At the HSE06 level, BaPdI4O12 [No. 1] shows a theoretical band-gap energy of 3.86 eV. Experimentally, BaPdI4O12 (P1) has a band gap of 1.97 eV (UV-vis diffuse reflectance). According to PBE, BeNa2Si5 [No. 122] has a formation energy of 0.05 eV/atom. According to r²SCAN, Mn2ZnRb2S4 [No. 134] has a ρ of 3.55 g/cm³, a signed distance to the hull of all other phases (positive above) of 37 meV atom⁻¹ and an energy of cohesion of 3.58 eV/atom. According to PBE, ScSI [No. 186] has a mean atomic volume of 32.2 Å^3/atom. At the HSE06 level, AgNa2Sb [No. 216] shows a theoretical smallest direct gap of 0.29 eV. According to r²SCAN, Co3Ge [Pm-3m] has a largest atomic magnetic moment of 1.68 μB and an absolute spin polarisation at the Fermi level of 48 %. According to r²SCAN, MnRhIr2Si2 [Pm] has a ρ of 11.97 g/cm³, an energy of cohesion of 6.06 eV/atom and a D(E_F) of 0.414 per eV per atom. At the r²SCAN+U level, CrF3 [No. 204] shows a mean atomic volume of 17.1 Å^3/atom. According to r²SCAN+rVV10, FeK3O4 [No. 121] has a theoretical band-gap energy of 0.83 eV. According to PBE, MoCl3 [C2/m] has a formation energy of -0.94 eV/atom. In experiments on MoCl3 (phase not stated), the formation enthalpy is -94 kcal/mol, or -1.02 eV/atom. According to HSE06, tetragonal BaC2 [No. 139] has a theoretical smallest direct gap of 3.42 eV. At the PBE level, Ca2ZnSb2 [Ibam] shows a magnetic moment per atom of 0.00 μ_B/atom.